First-principles data

ordered MoS1.5Se0.5 in P3m1, -1.5% uniaxial strain along [1-100] | GW (G0W0 from LDA) (remark: doubtful) | computed lowest direct bandgap: 2.016 eV
Hf3ZrO8 in P1, +0.5% biaxial strain in the (001) plane | PBE0@PBE | computed lowest direct bandgap: 7.120 eV
lanthanum bismuth aluminum oxide (LaBiAl2O6) in P42/mcm, +1.5% uniaxial strain along [100] | HSE06@PBE | computed lowest direct bandgap: 4.394 eV
indium aluminum oxide (InAlO3) in R-3, on the lattice of GaAlO3 | DFT (PBEsol) | computed lowest direct bandgap: 3.172 eV
15R-ZnS, -3% biaxial strain in the (0001) plane, other dimensions held | DFT (PBE) | computed lowest direct bandgap: 2.215 eV [measured: unstrained ZnS (zincblende, F-43m): band gap 3.66 eV (300 K)]
β-HgS in F-43m, on the lattice of CdS | HSE03 | computed lowest direct bandgap: 0.267 eV [measured: HgS (F-43m): optical gap 0.54 eV (film, absorption edge from transmission and reflection)]
spinel MgIn2O4 in Fd-3m, at 1.5 GPa | HSE06@PBE | computed lowest direct bandgap: 3.515 eV
ZrSnGeSi3N8 in R3m, +2.4% uniaxial strain along [0001], other dimensions held | PBE0@PBE | computed lowest direct bandgap: 2.590 eV
magnesium cadmium zinc telluride (Mg2CdZn2Te5) in Imm2, +1.5% biaxial strain in the (010) plane | SCAN | computed lowest direct bandgap: 1.574 eV
CsGaTe2 in C2/c | HSE06@PBE | computed lowest direct bandgap: 2.181 eV
alpha-PbO2-type SnO2 in Pbcn, -0.75% uniaxial strain along [100] | DFT (r2SCAN) | computed lowest direct bandgap: 2.112 eV [measured: SnO2 (Pbcn): band gap 3.74 eV (film, optical transmission)]
indium gallium aluminum nitride (In2GaAlN4) in P-4m2 | DFT (PBEsol) | computed lowest direct bandgap: 0.676 eV